Calculated properties

HSE12 predicts that Rb₂KCu₃Bi₂ (R3̄m) (in the Rb₂KCu₃Sb₂ lattice) has a lowest photon energy hν with α ≥ 10 μm⁻¹ of 2.376 eV, a power reflection coefficient at 589 nm of 30.92 %, a RI at 589 nm of 3.505, an extinction coefficient κ (λ = 589 nm) of 0.026, a RI at 193 nm of 1.097 and an extinction coefficient κ (λ = 193 nm) of 1.612.
PBEsol gives Ca₃SnF₂ (Cmcm) (P = 1 GPa) a lowest photon energy hν with α ≥ 10 μm⁻¹ of 1.400 eV, a power reflection coefficient at 589 nm of 42.88 %, a RI at 589 nm of 2.718, an extinction coefficient κ (λ = 589 nm) of 2.282, a RI at 193 nm of 0.831 and an extinction coefficient κ (λ = 193 nm) of 1.302.
HSE06 gives Ba₃SnF₂ (Cmcm) (P = 1 GPa) a lowest photon energy hν with α ≥ 10 μm⁻¹ of 1.503 eV, a power reflection coefficient at 589 nm of 37.81 %, a RI at 589 nm of 3.156, an extinction coefficient κ (λ = 589 nm) of 1.740, a RI at 193 nm of 0.753 and an extinction coefficient κ (λ = 193 nm) of 0.999.
r2SCAN predicts that ScInC₃N₆ (Cm) (in the YScC₃N₆ lattice) has a lowest photon energy hν with α ≥ 10 μm⁻¹ of 3.116 eV, a power reflection coefficient at 589 nm of 18.78 %, a RI at 589 nm of 2.530, an extinction coefficient κ (λ = 589 nm) of 0.006, a RI at 193 nm of 1.994 and an extinction coefficient κ (λ = 193 nm) of 1.067.
r2SCAN predicts that GaAlO₃ (Pnma) has a lowest photon energy hν with α ≥ 10 μm⁻¹ of 4.884 eV, a power reflection coefficient at 589 nm of 10.35 %, a RI at 589 nm of 1.948, an extinction coefficient κ (λ = 589 nm) of 0.000, a RI at 193 nm of 2.186 and an extinction coefficient κ (λ = 193 nm) of 0.346.
GW (G0W0@r2SCAN) predicts that Sr2HfTiO6 (P4/mmm) has a lowest photon energy hν with α ≥ 10 μm⁻¹ of 4.941 eV, a power reflection coefficient at 589 nm of 12.25 %, a RI at 589 nm of 2.077, an extinction coefficient κ (λ = 589 nm) of 0.000, a RI at 193 nm of 1.864 and an extinction coefficient κ (λ = 193 nm) of 0.858.
In the lab, unstrained SeO2 (P42/mbc) shows a refractive index of 1.76 (at 589 nm). TASK gives SeO₂ (Pmc2₁) (under biaxial strain of +0.75% in the (100) plane) a lowest photon energy hν with α ≥ 10 μm⁻¹ of 5.125 eV, a power reflection coefficient at 589 nm of 10.03 %, a RI at 589 nm of 1.927, an extinction coefficient κ (λ = 589 nm) of 0.000, a RI at 193 nm of 2.171 and an extinction coefficient κ (λ = 193 nm) of 1.036.
r2SCAN predicts that Sc₂PbZrO₆ (R3) has a lowest photon energy hν with α ≥ 10 μm⁻¹ of 4.086 eV, a power reflection coefficient at 589 nm of 16.09 %, a RI at 589 nm of 2.340, an extinction coefficient κ (λ = 589 nm) of 0.000, a RI at 193 nm of 2.805 and an extinction coefficient κ (λ = 193 nm) of 1.616.
When unstrained Cu2ZnGeS4 (I-4) is measured, the refractive index is 2.65 (at 886 nm, variable-angle spectroscopic ellipsometry). SOGGA gives stannite Cu2ZnGeS4 (I-42m) (+3% shear strain between [001] and [100]) a lowest photon energy hν with α ≥ 10 μm⁻¹ of 1.573 eV, a power reflection coefficient at 589 nm of 27.15 %, a RI at 589 nm of 3.002, an extinction coefficient κ (λ = 589 nm) of 0.683, a RI at 193 nm of 2.455 and an extinction coefficient κ (λ = 193 nm) of 1.986.
PBE0 gives SnPb5O8 (P-1) a lowest photon energy hν with α ≥ 10 μm⁻¹ of 4.460 eV, a power reflection coefficient at 589 nm of 14.33 %, a RI at 589 nm of 2.218, an extinction coefficient κ (λ = 589 nm) of 0.000, a RI at 193 nm of 2.441 and an extinction coefficient κ (λ = 193 nm) of 1.606.
r2SCAN-L gives NaLi₂MoO₄ (I4̄2m) a lowest photon energy hν with α ≥ 10 μm⁻¹ of 4.363 eV, a power reflection coefficient at 589 nm of 12.28 %, a RI at 589 nm of 2.043, an extinction coefficient κ (λ = 589 nm) of 0.236, a RI at 193 nm of 2.390 and an extinction coefficient κ (λ = 193 nm) of 1.035.
rMGGAC predicts that BeHg₃S₄ (P4̄3m) (P = 2 GPa) has a lowest photon energy hν with α ≥ 10 μm⁻¹ of 2.973 eV, a power reflection coefficient at 589 nm of 21.80 %, a RI at 589 nm of 2.731, an extinction coefficient κ (λ = 589 nm) of 0.221, a RI at 193 nm of 2.279 and an extinction coefficient κ (λ = 193 nm) of 1.448.
HSE06+D3 predicts that Li₂BiSbS₂Cl₄ (Amm2) has a lowest photon energy hν with α ≥ 10 μm⁻¹ of 3.941 eV, a power reflection coefficient at 589 nm of 16.61 %, a RI at 589 nm of 2.376, an extinction coefficient κ (λ = 589 nm) of 0.000, a RI at 193 nm of 2.028 and an extinction coefficient κ (λ = 193 nm) of 1.987.
Experiment gives O2 (solid) a refractive index of 1.25 (4 K). sX-LDA predicts that O (P42/mnm) (remark: doubtful: the result may have an error that comes from the set-up or the analysis) has a lowest photon energy hν with α ≥ 10 μm⁻¹ of 10.35 eV, a power reflection coefficient at 589 nm of 1.837 %, a RI at 589 nm of 1.314 and a RI at 193 nm of 1.370.
r2SCAN predicts that YSF (P4/nmm) (in the NdSF lattice) has a lowest photon energy hν with α ≥ 10 μm⁻¹ of 3.861 eV, a power reflection coefficient at 589 nm of 18.27 %, a RI at 589 nm of 2.493, an extinction coefficient κ (λ = 589 nm) of 0.006, a RI at 193 nm of 1.855 and an extinction coefficient κ (λ = 193 nm) of 2.215.
HSE06 gives Zn₂CuGaSe₄ (Fmm2) a lowest photon energy hν with α ≥ 10 μm⁻¹ of 3.043 eV, a power reflection coefficient at 589 nm of 24.20 %, a RI at 589 nm of 2.934, an extinction coefficient κ (λ = 589 nm) of 0.092, a RI at 193 nm of 2.853 and an extinction coefficient κ (λ = 193 nm) of 1.579.